Ag2Ga2Se3S (space group C2, No. 5)
functional: r2SCAN shifted to the HSE06 gap
static refractive index n(0): 2.61
electronic part of the relative permittivity (ε_el): 6.83
refractive index at a wavelength of 589 nm: 2.92
double refraction at long wavelengths: 0.061
birefringence at 589 nm: 0.155
photon energy at which the direct absorption coefficient reaches 1 μm⁻¹: 1.81 eV

Na3Cr3SnSe8 (space group R-3m, No. 166)
functional: r2SCAN shifted to the HSE06 gap
static refractive index n(0): 2.86
electronic part of the relative permittivity (ε_el): 8.17
refractive index at a wavelength of 589 nm: 3.42
double refraction at long wavelengths: 0.432
birefringence at 589 nm: 0.534
photon energy at which the direct absorption coefficient reaches 1 μm⁻¹: 0.85 eV

BaAcNpO6 (space group P-31c, No. 163)
functional: r2SCAN shifted to the HSE06 gap
static refractive index n(0): 1.98
electronic part of the relative permittivity (ε_el): 3.91
refractive index at a wavelength of 589 nm: 2.04
double refraction at long wavelengths: 0.141
birefringence at 589 nm: 0.154
V-number: 21

InSn2Br5 (space group I4/mcm)
functional: r2SCAN+rVV10 shifted to the HSE06 gap
static refractive index n(0): 2.45
electronic part of the relative permittivity (ε_el): 6.03
refractive index at a wavelength of 589 nm: 2.65
double refraction at long wavelengths: 0.084
birefringence at 589 nm: 0.137
V-number: 9.0

SrEuBr4 (space group P2/m, No. 10)
functional: r2SCAN+rVV10 shifted to the HSE06 gap
static refractive index n(0): 1.73
electronic part of the relative permittivity (ε_el): 3.00
refractive index at a wavelength of 589 nm: 1.76
double refraction at long wavelengths: 0.043
birefringence at 589 nm: 0.050
V-number: 30

Zn3SnF8 (space group Cm, No. 8)
functional: r2SCAN shifted to the HSE06 gap
static refractive index n(0): 1.55
electronic part of the relative permittivity (ε_el): 2.39
refractive index at a wavelength of 589 nm: 1.57
double refraction at long wavelengths: 0.037
birefringence at 589 nm: 0.043
V-number: 36

RbAg2Cd2Cl7 (space group I4/mmm, No. 139)
functional: r2SCAN+rVV10 shifted to the HSE06 gap
static refractive index n(0): 1.86
electronic part of the relative permittivity (ε_el): 3.45
refractive index at a wavelength of 589 nm: 1.89
double refraction at long wavelengths: 0.022
birefringence at 589 nm: 0.027
photon energy at which the direct absorption coefficient reaches 1 μm⁻¹: 4.37 eV

Mg14CoAlO16 (space group Pmmm, No. 47)
functional: r2SCAN+U shifted to the HSE06 gap
static refractive index n(0): 1.75
electronic part of the relative permittivity (ε_el): 3.06
refractive index at a wavelength of 589 nm: 1.77
double refraction at long wavelengths: 0.009
birefringence at 589 nm: 0.011
photon energy at which the direct absorption coefficient reaches 1 μm⁻¹: 5.29 eV

C7H9BrCuN (space group C2/c, No. 15)
functional: r2SCAN+rVV10 shifted to the HSE06 gap
static refractive index n(0): 1.82
electronic part of the relative permittivity (ε_el): 3.29
refractive index at a wavelength of 589 nm: 1.87
double refraction at long wavelengths: 0.228
birefringence at 589 nm: 0.258
photon energy at which the direct absorption coefficient reaches 1 μm⁻¹: 3.05 eV

Fr2NaTlF6 (space group Fm-3m)
functional: r2SCAN shifted to the HSE06 gap+SOC
static refractive index n(0): 1.60
electronic part of the relative permittivity (ε_el): 2.55
refractive index at a wavelength of 589 nm: 1.61
V-number: 54
photon energy at which the direct absorption coefficient reaches 1 μm⁻¹: 5.30 eV
calculated onset–gap separation (E_onset − E_gap): 0.16 eV

Cs3GaGe2O7 (space group C2/c, No. 15)
functional: r2SCAN shifted to the HSE06 gap
static refractive index n(0): 1.67
electronic part of the relative permittivity (ε_el): 2.79
refractive index at a wavelength of 589 nm: 1.69
double refraction at long wavelengths: 0.019
birefringence at 589 nm: 0.020
V-number: 48

CaMgSi2O6 (space group C2/c, No. 15)
functional: r2SCAN shifted to the HSE06 gap
static refractive index n(0): 1.60
electronic part of the relative permittivity (ε_el): 2.55
refractive index at a wavelength of 589 nm: 1.61
double refraction at long wavelengths: 0.022
birefringence at 589 nm: 0.022
V-number: 72
measured: refractive index = 1.695 (powder, white light), size of the birefringence = 0.029 (diopside, single crystal, natural gem material)

C10H8HgI2N2S2 (space group C2/c, No. 15)
functional: r2SCAN+rVV10 shifted to the HSE06 gap
static refractive index n(0): 1.93
electronic part of the relative permittivity (ε_el): 3.71
refractive index at a wavelength of 589 nm: 2.00
double refraction at long wavelengths: 0.257
birefringence at 589 nm: 0.294
V-number: 17

Na3Ag3CoCl8 (space group R-3m, No. 166)
functional: r2SCAN+U shifted to the HSE06 gap
static refractive index n(0): 1.75
electronic part of the relative permittivity (ε_el): 3.07
refractive index at a wavelength of 589 nm: 1.78
double refraction at long wavelengths: 0.015
birefringence at 589 nm: 0.018
V-number: 41

LiSc2SbO6 (space group R3, No. 146)
functional: r2SCAN shifted to the HSE06 gap
static refractive index n(0): 1.91
electronic part of the relative permittivity (ε_el): 3.66
refractive index at a wavelength of 589 nm: 1.94
double refraction at long wavelengths: 0.034
birefringence at 589 nm: 0.035
V-number: 41

CeOSe (space group P4/nmm, No. 129)
functional: r2SCAN shifted to the HSE06 gap
static refractive index n(0): 4.42
electronic part of the relative permittivity (ε_el): 19.5
refractive index at a wavelength of 589 nm: 2.61
double refraction at long wavelengths: 0.589
birefringence at 589 nm: 0.205
photon energy at which the direct absorption coefficient reaches 1 μm⁻¹: 0.62 eV